Simulation summary

Formula  Symmetry  System  measured  Method  Remark  Volume [Å³ per atom]
Sc2O  No. 186  -  -  BEEF-vdW  -  16
MgRh2Zn  Fm-3m  -  -  WC  -  14
MgBa  No. 227  -  -  r2SCAN-L  -  36
Mg5SSeTe3  No. 160  -  -  PBEsol  -  29
Zr3HfS2Se4Te2  No. 8  -  -  rVV10  -  27
Pd2Si  Fm-3m  -  Pd2Si (P-62m): volume 13.94 Å³/atom (diffraction)  PBEsol  -  15
SrS2  No. 140  P = 4.5 GPa  -  PBEsol  -  22
Al6ScY2  No. 191  -  -  LAK  -  20
Mn4Cs2Se3S  No. 38  -  -  SevenNet-l3i5 (machine-learned potential)  not the ground state; doubtful: it relaxed to a cell whose proportions differ from the given one's by over 8%  25
ScLa2Ge2  No. 71  -  -  r2SCAN  -  26
AgCaGeSi2  No. 107  -  -  PBEsol  -  19
NiAs-type MgS  No. 194  -  MgS (Fm-3m): volume 17.61 Å³/atom (diffraction)  LDA  -  17
Y2LuAlO  P4/mmm  at 5 GPa  -  vdW-DF2  -  21
Mg3BeO4  P63mc  -  -  PET-OMAD-S (machine-learned potential)  -  11
MoHfGe2  No. 44  -  -  HSE03  -  18
SnLa2SrO6  No. 148  under uniaxial strain of -4.5% in the [11-20] direction  -  PBEsol  -  15
Zn2Cd2S3Te  No. 160  biaxially strained by -1% in the (0001) plane  -  LDA  -  23
Ge5Si  No. 119  biaxially strained by +1.6% in the (001) plane  -  PBEsol  -  23
PbSnAu2Ag2O4  No. 5  biaxially strained by +1% in the (001) plane  -  PET-MAD-S 1.6 (machine-learned potential)  -  18
NaAsS2  No. 15  -  NaAsS2 (P21/c): volume 23.13 Å³/atom (diffraction)  PBEsol  -  22
Rb3KBr3ClF4  No. 38  -  -  r2SCAN  -  26
hexagonal BaBr2  P-62m  -  BaBr2 (Pnma): volume 33.90 Å³/atom (diffraction)  optB88-vdW  -  35
InAl3P3As  No. 25  -  -  LDA  -  22
Ag4TiTeS3  Cm  -  -  HSE06  -  24